Computed values

## KI₃Cl₂ (Cmcm, orthorhombic)
HSE results
calculated band gap Eg: 2.24 eV

## KAgO (Ibam, orthorhombic)
HSE results
calculated band gap Eg: 2.68 eV

## CrSb₂S₄Br (C2/m, monoclinic)
HSE results
calculated band gap Eg: 1.66 eV

## CaTiGeO5 (P21/c)
HSE results
calculated band gap Eg: 4.61 eV

## Li₂SiF₆ (Immm, orthorhombic)
HSE results
calculated band gap Eg: 9.84 eV

## CsNbWO₆ (Cc, monoclinic)
DD-r2SCANH with spin-orbit coupling results
calculated band gap Eg: 5.01 eV
lab value: CsNbWO6 (alloy, Fd-3m): band gap = 3.5 eV (diffuse reflectance)

## Tl₂ZnI₄ (P2₁, monoclinic)
r2SCAN+rVV10 results
calculated band gap Eg: 3.11 eV

## Ta2Pt3Se8 (Pbam)
HSE results
calculated band gap Eg: 1.18 eV

## CaZn(SeCN)₄ (P1, triclinic)
r²SCAN results
calculated band gap Eg: 3.34 eV

## CaIn₃P₃ (P3m1, trigonal), start: r²SCAN
GW (G0W0@r2SCAN) results
calculated band gap Eg: 1.32 eV

## NaLiAg₂Te₂ (Pmn2₁, orthorhombic)
HSE results
calculated band gap Eg: 1.16 eV

## Ca3BN4 (Cmmm)
GGA-PBEsol results
calculated band gap Eg: 0.00 eV